{"formula": "L12 Pt3Zn", "sg": "Pm-3m", "xc": "r2SCAN, from the optical spectrum", "Drude plasma energy ħω_p [eV]": 6.59}
{"formula": "CaTl2Pb", "sg": "I4/mmm", "case": "wavelength: 633, thickness: 10", "xc": "PBEsol, from the optical spectrum", "Drude plasma energy ħω_p [eV]": 5.87}
{"formula": "orthorhombic copper(II) sulfide", "case": "wavelength: 633, thickness: 10", "xc": "PBE, from the optical spectrum", "Drude plasma energy ħω_p [eV]": 3.28, "lab value": "CuS (P63/mmc): plasma energy = 4.02 eV (nanostructure, Drude fit)"}
{"formula": "SrZr2N3", "sg": "P-3m1", "xc": "r2SCAN+rVV10, from the optical spectrum", "Drude plasma energy ħω_p [eV]": 4.40}
{"formula": "LiPt8Ga16", "sg": "Fm-3m", "xc": "r2SCAN, from the optical spectrum", "Drude plasma energy ħω_p [eV]": 7.95}
{"formula": "NbSiS4", "sg": "P-3m1", "xc": "r2SCAN, from the optical spectrum", "Drude plasma energy ħω_p [eV]": 3.07}
{"formula": "Sc3TaC2", "sg": "R-3m", "xc": "r2SCAN, from the optical spectrum", "Drude plasma energy ħω_p [eV]": 2.53}
{"formula": "ScTi3Fe8Si4", "sg": "Pm-3m", "xc": "r2SCAN, from the optical spectrum", "Drude plasma energy ħω_p [eV]": 1.98}